Within r²SCAN, MoP [P-6m2] (-2% biaxial strain in the (10-10) plane) (remark: without LO-TO splitting) is found to have a highest Γ-point phonon frequency of 429 cm^-1. Experiment gives unstrained MoP (P-6m2) a highest zone-centre phonon of 409 cm⁻¹ (single crystal, Raman at room temperature).

Within GGA-PBE, zinc metasilicate (ZnSiO3) [C2/m] (uniaxial ε_[010] = +3%, ε⊥ = 0) (remark: without LO-TO splitting) is found to have a highest Γ-point phonon frequency of 860 cm^-1.

lithium hexafluoroplatinate(IV) (Li2PtF6) [P4_2/mnm] (ε_biax = +3% in the (001) plane) was studied in GGA-PBEsol (remark: without LO-TO splitting), where its highest Γ-point phonon frequency equals 618 cm^-1.

MoSiC2 [P6_3mc] was studied in PET-OMat-S (machine-learned potential) (remark: without LO-TO splitting), where its highest Γ-point phonon frequency equals 781 cm^-1.